According to LAK, cooperite (platinous sulfide) has a V/N of 19.4 Å³ per atom. Experiment gives it a volume of 18.36 Å³/atom (diffraction).

According to optB88-vdW, CdI2-type hafnium(IV) telluride has a V/N of 30.9 Å³ per atom.

At the r2SCAN+rVV10 level, full-Heusler Ni2HfSn in #225 shows a V/N of 14.9 Å³ per atom. When Ni2HfSn (Fm-3m) is measured, the volume is 15.19 Å³/atom (diffraction).

At the SCAN level, In (indium metal) in #139 shows a V/N of 26.1 Å³ per atom. When In (I4/mmm) is measured, the volume is 26.02 Å³/atom (diffraction).

According to AM05, wurtzite InN in P63mc has a V/N of 15.5 Å³ per atom. In the lab, it shows a volume of 15.39 Å³/atom (diffraction).

According to DFT-LDA, Cl1 O8 Pb2 Se2 V1 in #4 has a V/N of 14.7 Å³ per atom. In the lab, Cl1 O8 Pb2 Se2 V1 (P21) shows a volume of 15.75 Å³/atom (293 K, diffraction).

At the HSE06 hybrid DFT level, chalcopyrite silver gallium ditelluride shows a V/N of 30.9 Å³ per atom. As measured, it has a volume of 29.51 Å³/atom (diffraction).

According to DFT-LDA, mullite-type BiMn2O5 has a V/N of 10.9 Å³ per atom. When BiMn2O5 (Pbam) is measured, the volume is 11.59 Å³/atom (diffraction).

According to RPBE, bismite (bismuth sesquioxide) has a V/N of 18.9 Å³ per atom. In experiments on it, the volume is 16.47 Å³/atom (diffraction).

According to LAK, Co2 Ga1 Ti1 in #225 has a V/N of 13.1 Å³ per atom. When Co2 Ga1 Ti1 (Fm-3m) is measured, the volume is 12.47 Å³/atom (diffraction).

At the PET-OMATPES (a learned potential that was trained on r2SCAN), at its own relaxed structure and not DFT's level, Cr2O3 in R-3c shows a V/N of 9.8 Å³ per atom. Experiment gives it a volume of 9.66 Å³/atom (diffraction).

According to BEEF-vdW, skutterudite cobalt triarsenide in #204 has a V/N of 18.0 Å³ per atom. In experiments on it, the volume is 17.20 Å³/atom (diffraction).